Calculated properties

## trigonal MnIBr (P3m1)
r2SCAN+rVV10 results
energy of formation: -1.00 eV/atom

## CsCl-type HfRu
DFT-PBE results
energy of formation: -0.77 eV/atom
observed: formation enthalpy = -184 kJ/mol, or -0.951 eV per atom (by calorimetry)

## trigonal Li4P2Se6 (P-31m)
r2SCAN+rVV10 results
energy of formation: -0.85 eV/atom

## Cs3TeI (Pnma)
DFT-PBE results
energy of formation: -1.22 eV/atom

## tetragonal Li3Fe5S8 (P-4)
DFT-r2SCAN results
energy of formation: -0.84 eV/atom

## Li2SiN2 (P-3m1)
DFT-r2SCAN results
energy of formation: -0.78 eV/atom

## cubic CsTlCl2 (Fm-3m)
HSEsol results
energy of formation: -1.53 eV/atom

## tetragonal CuCd2GaTe4 (I-42m)
DFT-r2SCAN results
energy of formation: -0.43 eV/atom

## monoclinic CsInTe3 (P2_1/c)
r2SCAN+rVV10 results
energy of formation: -0.68 eV/atom

## monoclinic Mn6Ir2N (C2/m)
DFT-r2SCAN results
energy of formation: -0.41 eV/atom

## orthorhombic CeV2O7 (Cmc2_1)
r2SCAN+U results
energy of formation: -2.67 eV/atom

## monoclinic LiBa(BF4)F2 (P2_1)
DFT-PBE results
energy of formation: -3.23 eV/atom

## orthorhombic Sr2MgAs2 (Cmc2_1)
r2SCAN+rVV10 results
energy of formation: -1.28 eV/atom

## Cd2PdO4 (Pbam)
DFT-r2SCAN results
energy of formation: -0.98 eV/atom

## monoclinic Cd4GeS6 (Cc)
r2SCANh results
energy of formation: -0.73 eV/atom

## Li2Ag2Sn (R-3m)
DFT-r2SCAN results
energy of formation: -0.26 eV/atom